MACE-MPA-0 (machine-learned potential) run on AlB2-type MgB₂ [#191] finished: volume = 9.5 Å³ per atom; vs experiment: volume = 9.68 Å³/atom (diffraction)
DFT (PBE) run on NbWO₅ [#38] finished: volume = 13.8 Å³ per atom
PET-OMat-S (machine-learned potential) run on GaAlO₃ [#8], -1.5% biaxial strain in the (001) plane finished: volume = 10.1 Å³ per atom
TPSS run on CdHg₂S₃ [#8], -3% biaxial strain in the (100) plane (remark: doubtful: the gap is so narrow that the bands may be crossed or inverted) finished: calculated smallest direct gap = 0.052 eV
PBE+D3(BJ) run on Li₂Sn₂O₅ [#37], +1.5% uniaxial strain along [010] finished: hole mass (harmonic mean over directions) = 3.320 m_e
DFT (PBEsol) run on ordered InP₀.₅Sb₀.₅ [#160], on the lattice of In2AsSb finished: calculated band gap = 0.00 eV
GFN1-xTB (tight binding) run on ordered Si₀.₅Ge₀.₅ [#40], -0.8% uniaxial strain along [100] finished: volume = 23.0 Å³ per atom
GW (G0W0@PBE) run on Si2CO6 [C2], at 8 GPa finished: calculated smallest direct gap = 10.05 eV